MS-B86bl predicts that MgLu2IrO6 in R-3, no. 148 has an average DOS within approximately ±0.2 eV of the Fermi level of 0.485 states/eV per atom, a spin polarisation of the electronic states near the Fermi level of -73.78 % and a largest atomic spin magnetic moment of 0.601 Bohr magnetons.

r2SCAN predicts that SbGa3NAs3 in Pm, no. 6 has a density of 5.626 g/cm^3, an average nearest-neighbor distance of 2.251 Å, a cell parameter a of 5.088 Å, a lattice parameter b of 3.789 Å, a c-axis length of 8.722 Å and an interaxial angle β in the conventional cell of 90.11 degrees.

HSE06 gives K3In2Br5 in I4/mmm, no. 139 (shear strain of +3.38% between the [110] and [001] directions) a frequency of the lowest Γ-point optical mode (negative values denote imaginary frequencies) of 16.11 cm^-1.

PBEsol+SOC predicts that HfW3 in P4/mmm, no. 123 has an average DOS within approximately ±0.2 eV of the Fermi level of 0.803 states/eV per atom and a mean Fermi velocity ⟨vF⟩ of 5.476 10⁵ m/s.

PBEsol gives Ti4TaCo3 in P4/mmm, no. 123 (ε_[110] = -0.8%, uniaxial) a V/N of 13.7 Å3/atom.

PBEsol predicts that α-quartz SiO2 in P3221, no. 154 has a frequency of the lowest Γ-point optical mode (negative values denote imaginary frequencies) of 121.4 cm^-1, a Tr(κL)/3 at 300 K of 5.223 W/m·K, a lattice thermal conductivity perpendicular to the c axis at 300 K of 4.140 W/m·K, a κph ∥ c at 300 K of 7.388 W/m·K and an average κL at 300 K (isotopically pure) of 5.233 W/m·K. Measurements on it find a thermal conductivity of 7.7 W/(m K) (quartz), a thermal conductivity of 6.5 W/(m K) (low quartz, single crystal, in the basal plane, 298 K) and a thermal conductivity of 10.4 W/(m K) (along c, 300 K, TPRC recommended value from measurements).

PBEsol gives NaLi2MoF6 in R-3 (-3% uniaxial strain along [0001]) (remark: without LO-TO splitting) an ω_max(Γ) of 532 cm^-1.

HSE06 predicts that BaCaCdS3 in Cmcm, no. 63 has a calculated Eg of 3.28 eV.

PET-OMat-S (machine-learned potential) gives Ta2SiP in P4mm a frequency of the lowest Γ-point optical mode (negative values denote imaginary frequencies) of 109.8 cm^-1.

r2SCAN predicts that CaSn2Sb in P4/mmm (-3% biaxial strain in the (001) plane) (remark: without LO-TO splitting) has an ω_max(Γ) of 194 cm^-1.

MS2 gives MgLaPd2Al in I-4m2, no. 119 an average DOS within approximately ±0.2 eV of the Fermi level of 0.558 states/eV per atom.

HSE12s predicts that WNb2VC4 in Pmm2 has a calculated Eg of 0.00 eV.

r²SCAN+SOC predicts that WMoN in P2/m, no. 10 has a V/N of 12.0 Å3/atom.

r2SCAN gives CaTiF6 in R-3, no. 148 a density of 2.397 g/cm^3, an average nearest-neighbor distance of 1.918 Å, a cell parameter a of 5.826 Å, a c-axis length of 14.27 Å and a mean bond length between the Ca site and its 6 nearest neighbours of 2.251 Å.

PBEsol gives InB2P3 in P3m1 a frequency of the lowest Γ-point optical mode (negative values denote imaginary frequencies) of 37.74 cm^-1.

vdW-DF3-opt1 predicts that Y2ScInN4 in P4/mmm has a V/N of 13.3 Å3/atom.

HSE06 gives TiZr2 in I4/mmm (on the lattice of HfZr2) a calculated Eg of 0.00 eV.

r2SCAN predicts that SrCaAg4S4 in C2/m, no. 12 has an average electron effective mass of 0.20 mₑ.

HISS+SOC predicts that Na3Li3TePo2 in Imm2, no. 44 (ε_[001] = +1.5%, uniaxial) has a calculated minimum vertical band gap of 2.088 eV.

optPBE-vdW gives Al2BNP2 in Cm, no. 8 (remark: doubtful) an average electron effective mass of 0.42 mₑ.

SG4 predicts that beta-PtO2 in Pnnm, no. 58 (ε_[001] = -1.5%, uniaxial) has an E(ε) − E(0) of 2.749 meV per atom and an axial stress under uniaxial loading (tensile positive) of -5.274 GPa.

HSE06 predicts that Hf2MoCu in P4/mmm, no. 123 has a frequency of the lowest Γ-point optical mode (negative values denote imaginary frequencies) of 68.97 cm^-1.

r²SCAN+D3(BJ)-ATM predicts that Sr4AsBiO in I4mm, no. 107 has a frequency of the lowest Γ-point optical mode (negative values denote imaginary frequencies) of 62.96 cm^-1, an average high-frequency dielectric constant of 7.350 and a n_avg (long-wavelength limit, mean over directions) of 2.711.

HSE06 predicts that Ba2SrCaC4O12 in Pm, no. 6 (remark: doubtful: it includes the strain energy of another functional's geometry) has a formation energy of -2.38 eV atom⁻¹.